## face-centered cubic copper, +1.6% uniaxial strain parallel to [111]
CHGNet 0.3.0 (machine-learned potential) results
average volume per atom: 12 A^3/atom
experiment: unstrained Cu (Fm-3m): volume = 11.60 Å³/atom (diffraction)

## fluorite-type AuGa2
MACE-MPA-0 (machine-learned potential) results
average volume per atom: 20 A^3/atom
experiment: volume = 18.57 Å³/atom (diffraction)

## FePtNi6 intermetallic in Pmm2, (001)-plane biaxial strain: -1%
MACE-MPA-0 (machine-learned potential) results
average volume per atom: 12 A^3/atom

## germanium-II
PBEsol results
average volume per atom: 18 A^3/atom
experiment: Ge (Fd-3m): volume = 22.64 Å³/atom (298 K, diffraction)

## titanium ruthenium iridium oxide TiRuIr2O8 in Pmmm, (001)-plane biaxial strain: +1%
MACE-MPA-0 (machine-learned potential) results
average volume per atom: 11 A^3/atom

## rock-salt vanadium(III) nitride in Fm-3m
LDA results
average volume per atom: 8 A^3/atom
experiment: volume = 8.82 Å³/atom (293 K, diffraction)

## Ba2H3NO6 in P-62m, (0001)-plane biaxial strain: +2.4%
PBEsol results
average volume per atom: 13 A^3/atom
experiment: unstrained Ba2H3NO6 (P-62m): volume = 13.09 Å³/atom (150 K, diffraction)

## SrGa2 (strontium digallide) in P6/mmm
SCAN results
average volume per atom: 26 A^3/atom